| Compound | Space group | System | Functional | Remark | Average volume per atom [Å³/atom] | measured |
|---|---|---|---|---|---|---|
| Ti2C (dititanium carbide) | P-3m1 | - | MACE-MPA-0 (machine-learned potential) | - | 13.3 | - |
| C10H8I2N2Pt | C2/c | at 6 GPa | r2SCAN+D3(BJ) | - | 10.3 | C10H8I2N2Pt (C2/c) at ambient pressure: volume 13.24 Å³/atom (295 K, diffraction) |
| Ni2AgCu2Al5 | C2/m | -2.4% (010) biaxial strain | SevenNet-0 (machine-learned potential) | - | 14.0 | - |
| InSeBr (indium selenobromide) | P63mc | - | rev-vdW-DF2 | - | 28.6 | - |
| cadmium tin diphosphide chalcopyrite | - | +1.5% (001) biaxial strain | r²SCAN | - | 25.8 | - |
| CH4N2Se | P-421m | - | SevenNet-0+D3(BJ) (machine-learned potential) | - | 12.5 | - |
| Cs2CoF6 (caesium hexafluorocobaltate(IV)) | Fm-3m | - | GGA-PBEsol | doubtful | 19.0 | volume 19.68 Å³/atom (diffraction) |
| C7H8N4Te | P21 | -1% biaxial strain in the (010) plane | rVV10 | - | 10.9 | - |
| Sc2CuInO5 | P3m1 | 3 GPa | MS1 | - | 12.2 | - |
| LiSmPd2P2 | P-3m1 | - | CHGNet 0.3.0 (machine-learned potential) | - | 16.8 | - |
| InAl6P7 | R3m | uniaxial strain ∥ [11-20]: -1% | SevenNet-l3i5 (machine-learned potential) | - | 21.4 | - |
| ordered RbO4I0.5Br0.5 | I-4m2 | 2.5 GPa | PET-OMAD-S (machine-learned potential) | - | 17.7 | - |
| Cu2SO3 | P21/c | - | r²SCAN | - | 11.4 | - |
| HgGa4As4S | R3m | - | PET-OMat-S (machine-learned potential) | - | 24.4 | - |
| C48H26N20 | P-1 | at 3 GPa | r2SCAN+D3(BJ) | doubtful: the cell isn't fully relaxed | 9.2 | C48H26N20 (P-1) at ambient pressure: volume 10.90 Å³/atom (200 K, diffraction) |
| TlScF6 | R-3 | - | SevenNet-0 (machine-learned potential) | doubtful: it relaxed to a cell whose proportions differ from the given one's by over 8% | 18.3 | - |